First-principles data

Within HSE06, a P dopant on a Se site (next to 1 Cd, 2 In and 1 Li) in LiCdInSe₃ (Cm) (1-in-18 replacement) is found to have a calculated widest gap near the Fermi level of 1.859 eV and a calculated gap between filled and empty levels of 0.000 eV. Within r2SCAN+rVV10, InAlPSb (P3m1) is found to have a density of states within about 0.4 eV of the Fermi level of 0.065 states/eV per atom. A Lu dopant on a Dy site in DyCu₄In (F4̄3m) (1-in-4 replacement) was studied in r²SCAN, where its density of states within about 0.4 eV of the Fermi level equals 0.631 states/eV per atom, its spin polarisation near the Fermi level equals -61.61 %, its net spin moment of the cell equals 14.67 μB and its largest spin moment on one atom equals 4.742 μB. The (010) face of Zn₃SSe₂ (Cc) (thickness t = 5.9 Å) was studied in GGA-PBEsol, where its surface energy equals 0.49 J/m2. Within HISS, a Mg dopant on a Ca site in CaRhGe₃ (I4mm) (1-in-5 replacement) is found to have a density of states within about 0.4 eV of the Fermi level of 0.305 states/eV per atom. A Zn dopant on a Sn site in Ti₂Sn (P6₃/mmc) (1-in-12 replacement) was studied in r²SCAN, where its density of states within about 0.4 eV of the Fermi level equals 0.829 states/eV per atom. Within LDA, Si2N2O (Cmc21) is found to have a formation energy of -2.00 eV/atom. Experimentally, it has a formation enthalpy of -888 kJ/mol (powder, 298.15 K, Knudsen-cell mass spectrometry). Within AM05, ZrF₄ (Ccce) (remark: doubtful) is found to have a hole mass (harmonic mean over directions) of 4.707 m_e.